First-principles data

* CuAgO<sub>2</sub> in #98: GGA-PBEsol K<sub>0</sub> 142 GPa [measured: CuAgO2 (C2/m): bulk modulus = 118.2 GPa (high-pressure X-ray powder diffraction to 36 GPa)]
* CaPd<sub>12</sub>Sn<sub>3</sub> in #123: MACE-MPA-0 (machine-learned potential) K<sub>0</sub> 130 GPa
* Ta4Mo in I4/m: GGA-PBEsol K<sub>0</sub> 219 GPa
* AgZnPO<sub>4</sub> in #82: SevenNet-0 (machine-learned potential) K<sub>0</sub> 69 GPa
* Ca<sub>3</sub>As<sub>2</sub>P in #189: MACE-MPA-0 (machine-learned potential) K<sub>0</sub> 50 GPa
* Rb<sub>2</sub>ScAlF<sub>4</sub>Cl<sub>4</sub> in #139: PET-MAD-S 1.6 (machine-learned potential) K<sub>0</sub> 49 GPa
* Sc<sub>2</sub>Te<sub>3</sub> in #167: GGA-PBEsol K<sub>0</sub> 52 GPa
* NbWMo<sub>2</sub> in #71: GGA-PBEsol K<sub>0</sub> 265 GPa